Experiment gives C12H12N4S2 (P21/c) a volume of 11.11 Å³/atom (293 K, diffraction). r2SCAN+rVV10 gives C₁₂H₁₂N₄S₂ (P2₁/c) an average volume per atom of 10.2 A^3/atom.
r²SCAN predicts that RaBAsO5 (P3121) has an average volume per atom of 14.5 A^3/atom.
r²SCAN predicts that LaNiRhSn₂ (P4/nmm) has an average volume per atom of 20.9 A^3/atom.
r²SCAN gives Li₃NdTm₂Se₆ (C2/m) an average volume per atom of 23.3 A^3/atom.
Measurements on Pd3B (Pnma) find a volume of 12.49 Å³/atom (diffraction). r²SCAN gives Pd₃B (Pnma) an average volume per atom of 12.7 A^3/atom.
r²SCAN gives Y₄MgRuCu₂ (R-3m) an average volume per atom of 22.1 A^3/atom.
r2SCAN+rVV10 gives C14H13Ag2NO5P2 (P-1) an average volume per atom of 10.8 A^3/atom.
r²SCAN gives ordered Sc₃In₁.₅Al₀.₅ (P2₁/m) an average volume per atom of 22.2 A^3/atom.